alpha-Hf by rVV10 => longitudinal elastic wave velocity 3.78 km/s, transverse sound velocity 2.08 km/s, Debye characteristic temperature 243 K [expt.: longitudinal speed of sound 3671 m/s (hcp, 293 K), transverse speed of sound 2000 m/s (hcp), Debye temperature 252 K (99.96% purity)]
marcasite-type RuSb$_2$ by r²SCAN+D4 => longitudinal elastic wave velocity 5.28 km/s, transverse sound velocity 3.17 km/s, Debye characteristic temperature 373 K [expt.: Debye temperature 359 K (single crystal, calorimetric, specific heat)]
AuCu3-type YbIn$_3$ by vdW-DF-cx => longitudinal elastic wave velocity 3.34 km/s, transverse sound velocity 1.91 km/s, Debye characteristic temperature 219 K
Ba$_2$Cu$_3$O$_4$Cl$_2$ in I4/mmm, #139 by rVV10 => longitudinal elastic wave velocity 4.24 km/s, transverse sound velocity 2.18 km/s, Debye characteristic temperature 251 K
L12 ZrRh$_3$ by r²SCAN+rVV10 => longitudinal elastic wave velocity 6.05 km/s, transverse sound velocity 3.37 km/s, Debye characteristic temperature 450 K [expt.: Debye temperature 436 K (calorimetric)]
Ni3TeO6 in R3 by DFT-PBE => longitudinal elastic wave velocity 6.43 km/s, transverse sound velocity 3.36 km/s, Debye characteristic temperature 509 K
rock-salt EuO by rev-vdW-DF2 => longitudinal elastic wave velocity 4.72 km/s, transverse sound velocity 2.77 km/s, Debye characteristic temperature 362 K [expt.: Debye temperature 350 K]
BiCuOSe in P4/nmm, #129 by DFT-r2SCAN => longitudinal elastic wave velocity 3.85 km/s, transverse sound velocity 1.94 km/s, Debye characteristic temperature 248 K [expt.: longitudinal speed of sound 3.29 km/s (298 K), transverse speed of sound 1.9 km/s (polycrystal, 295 K, ultrasonic pulse-echo), Debye temperature 243 K (polycrystal, from elastic constants, from ultrasonic speeds of sound)]
antiperovskite MgNi$_3$C by revPBE+D3 => longitudinal elastic wave velocity 6.47 km/s, transverse sound velocity 3.12 km/s, Debye characteristic temperature 460 K [expt.: Debye temperature 287 K (cubic anti-perovskite)]
CaF$_2$ in Fm-3m, #225 by SCAN => longitudinal elastic wave velocity 6.84 km/s, transverse sound velocity 3.70 km/s, Debye characteristic temperature 517 K [expt.: longitudinal speed of sound 6.66 km/s (fluorite, polycrystal), transverse speed of sound 3.68 km/s (273.1 K, Hill average of single-crystal constants), Debye temperature 470 K (calorimetric, fit at T near theta/2)]
GdAgGe in P-62m, #189 by PBE+D3 => longitudinal elastic wave velocity 4.19 km/s, transverse sound velocity 2.41 km/s, Debye characteristic temperature 290 K
A15 Nb$_3$Ge by vdW-DF2 => longitudinal elastic wave velocity 5.13 km/s, transverse sound velocity 2.35 km/s, Debye characteristic temperature 299 K [expt.: longitudinal speed of sound 5.78 km/s (300 K), transverse speed of sound 2.9 km/s (300 K), Debye temperature 302 K (calorimetric, crystalline, low-temperature limit)]